First-principles data

Task: estimate the GGA-PBE result for Pt5Ga3 (Cmmm).
Answer: V/N 15 Å3/atom
In the lab, it shows a volume of 14.74 Å³/atom (diffraction).

Q: What does r²SCAN give for hexagonal BaP2N4 (#182)?
A: The V/N is 13 Å3/atom.

Q: What does r²SCAN give for triclinic Ag3F8 (silver fluoride) (#2)?
A: The V/N is 14 Å3/atom.
Experimentally, Ag3F8 (P21/c) has a volume of 13.71 Å³/atom (diffraction).

Q: What does GGA-PBE give for trigonal GeSb4Te4 (#164)?
A: The V/N is 32 Å3/atom.

Q: What does r2SCAN+rVV10 give for monoclinic Sb2Te2S (#11)?
A: The V/N is 32 Å3/atom.

Q: What does GGA-PBE give for rhombohedral Ca-Ni-Cu compound Ca3Ni7Cu2 (#166)?
A: The V/N is 15 Å3/atom.

Q: What does r²SCAN give for tetragonal Rb2NaVO4 (rubidium sodium vanadium oxide) (#113)?
A: The V/N is 19 Å3/atom.

Q: What does r²SCAN give for tetragonal Gd2FeIr3Si4 (gadolinium iron iridium silicide) (#115)?
A: The V/N is 16 Å3/atom.

Q: What does GGA-PBE give for PbBi2Se4 (R-3m)?
A: The V/N is 31 Å3/atom.

Q: What does r²SCAN give for SrBe2(PO4)2 (P21/c)?
A: The V/N is 12 Å3/atom.

Q: What does r²SCAN give for orthorhombic La-Ni-Al compound LaNiAl2 (#65)?
A: The V/N is 20 Å3/atom.

Q: What does r2SCAN+U give for Ti8O11 (P1)?
A: The V/N is 11 Å3/atom.

Task: estimate the GGA-PBE result for trigonal Hf-V-W compound HfVW (#156).
Answer: V/N 17 Å3/atom

Task: estimate the r²SCAN result for AlGeSbO6 (P42nm).
Answer: V/N 10 Å3/atom

Task: estimate the r2SCAN+rVV10 result for trigonal Pt2ZrSe6 (platinum zirconium selenide) (#162).
Answer: V/N 24 Å3/atom

Q: What does r2SCAN+rVV10 give for orthorhombic KTaSe3 (potassium tantalum selenide) (#62)?
A: The V/N is 27 Å3/atom.